DFT results

Cl (I4/m, No. 87) by r2SCAN+D3(BJ) -> volume 30.1 Å³ per atom; vs experimental value: Cl (Cmce): volume = 27.53 Å³/atom (22 K, diffraction)
rock-salt ZnO (Fm-3m) by LDA -> volume 9.3 Å³ per atom; vs experimental value: ZnO (P63mc): volume = 11.80 Å³/atom (diffraction)
PdMoTiTa (P4mm, No. 99) by PBEsol -> volume 15.8 Å³ per atom
Cu2BaP2 (I4/mmm, No. 139) by SOGGA -> volume 18.1 Å³ per atom
B20 CoGe, +1.5% isotropic strain within the (111) plane by optPBE-vdW -> volume 12.9 Å³ per atom
SnAl2SrO6 (P-3m1, No. 164) by r2SCAN+D3(BJ) -> volume 11.9 Å³ per atom
AlCu2Ni3 (C2/m, No. 12) by PET-OMat-S (machine-learned potential) -> volume 11.4 Å³ per atom
Ru2ReY2 (Immm, No. 71) by r2SCAN+rVV10 -> volume 20.0 Å³ per atom
Bi4Cu2Mg2Ba3 (P-3m1, No. 164), +2% isotropic strain within the (0001) plane by r2SCAN -> volume 33.1 Å³ per atom
WSi2 (Pnma, No. 62) by PBEsol -> volume 14.0 Å³ per atom; vs experimental value: WSi2 (I4/mmm): volume = 13.48 Å³/atom (diffraction)
Sn2NiCuAg4 (Pm, No. 6) by BLYP (remark: doubtful: it relaxed to a cell whose proportions differ from the given one's by over 8%) -> volume 19.4 Å³ per atom
Bi2AuCuSr4 (P4/mmm, No. 123) by MACE-MPA-0 (machine-learned potential) -> volume 32.0 Å³ per atom
Co2TiZr2Si3 (Cmc2_1, No. 36), +2% isotropic strain within the (001) plane by HSE06 -> volume 15.0 Å³ per atom
Cu4MnS5 (I-4, No. 82), -1% isotropic strain within the (001) plane by PBEsol -> volume 16.8 Å³ per atom
LuHBrI (P3m1, No. 156) by rev-vdW-DF2 -> volume 23.0 Å³ per atom
SnInNiPd (P4mm, No. 99), -3.6% uniaxial strain parallel to [001] by PBEsol -> volume 17.1 Å³ per atom
Ni5Mn (Imm2, No. 44) by r2SCAN (remark: not the ground state; doubtful) -> volume 11.0 Å³ per atom
ScBiAg2Se4 (Amm2, No. 38) by r2SCAN -> volume 27.7 Å³ per atom
MnNb2Zr (P4/mmm, No. 123), +1.5% uniaxial strain parallel to [110] by PBEsol -> volume 16.8 Å³ per atom
Na2HCl (P4/mmm, No. 123) by PBEsol+D3 -> volume 19.0 Å³ per atom
IrO2 (P42/mnm) by TM -> volume 10.8 Å³ per atom; vs experimental value: volume = 10.68 Å³/atom (diffraction)
Co7Cu5 (P3m1, No. 156) by r2SCAN -> volume 11.1 Å³ per atom
Al4GaAs4Sb (Imm2, No. 44), +1.5% isotropic strain within the (001) plane by r2SCAN -> volume 24.4 Å³ per atom
B4P3As (I-42m, No. 121), -1% uniaxial strain parallel to [001] by PBEsol -> volume 12.0 Å³ per atom
CoFe6Si7 (P4/mmm, No. 123) by PBEsol -> volume 10.2 Å³ per atom
RuCo2Ni (Cm), at 4 GPa by PBEsol -> volume 10.9 Å³ per atom
CuIr4Ti (F-43m, No. 216) by MACE-MPA-0 (machine-learned potential) -> volume 15.7 Å³ per atom
AlZnAgPd (F-43m, No. 216) by HSE06 -> volume 15.1 Å³ per atom
Nb3VO10 (P1), -1.6% biaxial strain in the (001) plane by PBEsol -> volume 11.2 Å³ per atom
Cd2SrAs2 (P-3m1, No. 164) by MACE-MPA-0 (machine-learned potential) -> volume 26.5 Å³ per atom
NiPt2PdGe2 (P3m1, No. 156), +1.5% uniaxial strain parallel to [1-100] by r2SCAN -> volume 15.1 Å³ per atom
Pb2Li4S5O (Cm, No. 8) by SevenNet-0 (machine-learned potential) -> volume 21.1 Å³ per atom